Calculated properties

cubic Mg2Ge | r2SCAN | V/N 21.4 Å³/atom
BaZnO2 (P3121), -3.6% uniaxial strain along [0001] | r2SCAN+SOC | V/N 16.6 Å³/atom [measured: unstrained BaZnO2 (P3121): volume = 16.84 Å³/atom (diffraction)]
ScAg2Zn3 (P6/mmm) | PBEsol | V/N 16.6 Å³/atom
VFe5 (P2/m) | PET-OMat-S (machine-learned potential) | V/N 11.7 Å³/atom
Mo2AuC (P63/mmc) | HISS | V/N 13.6 Å³/atom
K2TeO3 (P321) | r2SCAN | V/N 20.2 Å³/atom [measured: K2TeO3 (P-3): volume = 20.11 Å³/atom (diffraction)]
MoPt3 (I4/mmm) | EAM (force field) | V/N 15.4 Å³/atom
CsKBrI (R3m) | PBEsol+D3 | V/N 42.5 Å³/atom
ZrPdGeSi (Pmn21) | HSE12s | V/N 16.4 Å³/atom
Ti3MoC3N (Amm2) | AM05 | V/N 9.8 Å³/atom
zinc-blende MgTe | LDA | V/N 33.0 Å³/atom [measured: MgTe (P63mc): volume = 32.42 Å³/atom (diffraction)]
C5Sn3 (R3m) | N12 | V/N 13.5 Å³/atom
Ba4AsTe2I (I4/mmm) | PBEsol | V/N 40.8 Å³/atom
K2PtS2 (Immm) | PBEsol | V/N 23.6 Å³/atom [measured: volume = 23.82 Å³/atom (diffraction)]
Co4GaAl2Sn (Pmmm) | HSE06 (remark: doubtful) | V/N 12.6 Å³/atom
C (Fd-3m), -1.5% biaxial strain in the (110) plane | PET-OMat-S+D3(BJ) (machine-learned potential) | V/N 5.5 Å³/atom [measured: unstrained C (Fd-3m): volume = 5.67 Å³/atom (293 K, diffraction)]